TiIrCuAl5 [P3m1], +3% biaxial strain in the (0001) plane, other dimensions held; GGA-PBEsol; electronic density of states near the Fermi level (within about 0.2 eV) 0.543 states/eV per atom; energy difference ΔE with respect to the unstrained lattice 24.07 meV per atom; average in-plane stress (tensile positive) 7.805 GPa
AuCuSb [P213, cubic]; BEEF-vdW; formation energy 0.04 eV atom⁻¹
CTe14 [R-3m, rhombohedral]; HSE06+D3; average volume per atom 41.4 Å^3/atom
In2Ga4Te3S3 [Cm, monoclinic], +2.25% shear strain between [010] and [001]; r2SCAN+D3(BJ); ⟨dNN⟩ 2.482 angstrom; shortest Ga nearest-neighbour distance 2.318 angstrom; distance from gallium to the furthest atom in its first coordination sphere 2.703 angstrom
Nb4P5 [I4/m, tetragonal]; MACE-MPA-0 (machine-learned potential); C44 50.90 GPa; isotropic Poisson ratio (VRH) 0.246; longitudinal sound velocity vl (polycrystalline) 6.021 km/s; polycrystalline transverse sound velocity 3.494 km/s; elastic-constant Debye temperature TD 451.4 K
MoRuIrO6 [P3m1, trigonal]; GGA-PBEsol; formation energy -1.04 eV atom⁻¹
NaCuSe [P63/mmc, hexagonal]; DFT-LDA; average volume per atom 18.8 Å^3/atom; vs measured: NaCuSe (P4/nmm): volume = 19.11 Å³/atom (diffraction)
AgSi2Sb2As [Cc, monoclinic]; PET-OMat-S (machine-learned potential); formation energy 0.16 eV atom⁻¹
Co2HfSi2 [I4/mmm, tetragonal], +1% uniaxial strain along [110]; r²SCAN; mean lateral strain ε_lat -0.220 %
Pb2Mg2SeTe3 [P-4m2, tetragonal]; WC; harmonic mean of the directional hole effective masses 0.626 m0
black orthorhombic CsPbI3; SevenNet-0 (machine-learned potential); average volume per atom 49.4 Å^3/atom; vs measured: volume = 44.51 Å³/atom (295 K, diffraction)
C14H10N4O4 [P-1], at 2 GPa; rVV10; average volume per atom 9.1 Å^3/atom; vs measured: C14H10N4O4 (P-1) at ambient pressure: volume = 10.53 Å³/atom (298 K, diffraction)
MoAl5 [R32, rhombohedral]; TM; electronic density of states near the Fermi level (within about 0.2 eV) 0.269 states/eV per atom
LaMnPdSb2 [P4/nmm, tetragonal]; HSE; electronic density of states near the Fermi level (within about 0.2 eV) 0.230 states/eV per atom; spin polarisation of the electronic states near the Fermi level 52.38 %; maximum spin magnetic moment on a single atom 4.064 Bohr magnetons
BaFeGeO6 [P312, trigonal], on the lattice of BaRuGeO6; r²SCAN; spin polarisation of the electronic states near the Fermi level 81.30 %; maximum spin magnetic moment on a single atom 2.528 Bohr magnetons
WCo2Al [Fm-3m, cubic], on the lattice of TaCo2Al; GGA-PBEsol; electronic density of states near the Fermi level (within about 0.2 eV) 1.141 states/eV per atom; mean magnitude of the group velocity on the Fermi surface 2.114 10⁵ m/s; spin polarisation of the electronic states near the Fermi level -45.18 %; maximum spin magnetic moment on a single atom 0.885 Bohr magnetons